Simulation summary

YHfTaO$_6$ [P$\bar{1}$] was studied in HSE06, where its computed least direct gap equals 4.83 eV.

Within HSE06, Cs$_2$Te$_3$ [Cmc2$_1$] is found to have a computed least direct gap of 1.27 eV.

CsPbClF2 [P4/mbm] was studied in HSE06, where its computed least direct gap equals 3.56 eV.

Cs$_2$Se [P4$_2$/mnm] was studied in PBE, where its computed least direct gap equals 1.12 eV.

Within HSE06, delta-SrSiO$_3$ is found to have a computed least direct gap of 6.19 eV.

Measurements on Hg3Te2I2 (monoclinic, C2/c) find a band gap of 2.1 eV. Hg3Te2I2 [I213] was studied in HSE06, where its computed least direct gap equals 2.48 eV.

Li8O(BO3)2 [P-1] was studied in HSE06, where its computed least direct gap equals 6.37 eV.

In experiments on SrCuSeF (P4/nmm), the optical gap is 2.8 eV (at an unstated temperature, by optical transmission, on a film). SrCuSeF [P4/nmm] was studied in HSE06, where its computed least direct gap equals 2.58 eV.

Cs$_4$SnSeCl$_4$ [P2$_1$/m] was studied in HSE06, where its computed least direct gap equals 2.50 eV.

Within r²SCAN, Rb$_3$PdF$_5$ [P4/mbm] is found to have a computed least direct gap of 2.80 eV.

MnAlSi [P4/mmm] (no spin) was studied in r²SCAN, where its computed least direct gap equals 0.62 eV.

Within HSE06, RbNiCl$_3$ [P6$_3$/mmc] is found to have a computed least direct gap of 4.43 eV.

Within r²SCAN, RbAlO$_2$ [I$\bar{4}$2d] is found to have a computed least direct gap of 4.75 eV.

Within r²SCAN, NiMnO$_2$(OH)$_2$ [P2$_1$/c] is found to have a computed least direct gap of 0.82 eV.

KAgBi$_2$Te$_4$ [R$\bar{3}$m] was studied in HSE06, where its computed least direct gap equals 1.42 eV.

Ca2Mn5O8 [I4/mmm] was studied in r2SCAN+U, where its computed least direct gap equals 1.49 eV.

K$_2$C$_2$O$_5$ [C2] was studied in r2SCANh, where its computed least direct gap equals 6.62 eV and its density equals 2.36 g/cm³.

Li$_2$CuRe$_3$O$_{12}$ [P$\bar{1}$] was studied in r²SCAN, where its computed least direct gap equals 2.08 eV.

Within HSE06, KYPb [Pnma] is found to have a computed least direct gap of 1.20 eV.

Mg$_2$ScNbO$_6$ [R3] was studied in r2SCANh, where its computed least direct gap equals 5.33 eV, its density equals 4.31 g/cm³ and its energy above competing phases equals 21 meV/atom.

Fe$_4$ZrN$_5$ [R3m] was studied in r²SCAN, where its computed least direct gap equals 0.34 eV.

LiHS [P4122] was studied in HSE06, where its computed least direct gap equals 4.60 eV.

Within r2SCAN+U, Fe$_2$V$_4$O$_{13}$ [C2/m] is found to have a computed least direct gap of 2.67 eV.

BaNi$_2$Si$_2$O$_8$ [P$\bar{1}$] was studied in r2SCAN+U, where its computed least direct gap equals 0.75 eV.

Within HSE06, VSbO$_4$ [Cmmm] is found to have a computed least direct gap of 2.63 eV.

Within HSE06, Na2CuTaSe4 [I222] is found to have a computed least direct gap of 3.04 eV, a density of 3.98 g/cm³ and an energy above competing phases of 30 meV/atom.

Within HSE06, CoFeF6 [P21/c] is found to have a computed least direct gap of 4.01 eV and a density of 3.53 g/cm³.

Cs$_4$CoO$_4$ [I$\bar{4}$2m] was studied in PBE, where its computed least direct gap equals 0.95 eV.

Within HSEsol, AgCuB$_2$S$_4$ [R3] is found to have a computed least direct gap of 3.01 eV and a density of 3.65 g/cm³.

Al3AsO6 [R-3] was studied in r2SCAN+rVV10, where its computed least direct gap equals 4.74 eV.

Within r2SCAN+U+rVV10, HgMnWBr$_7$ [C2/m] is found to have a computed least direct gap of 2.47 eV.

In the lab, InBr (Cmcm) shows a smallest direct gap of 2.33 eV (2 K, polarised reflection). Within HSE06, InBr [Fm$\bar{3}$m] is found to have a computed least direct gap of 1.77 eV.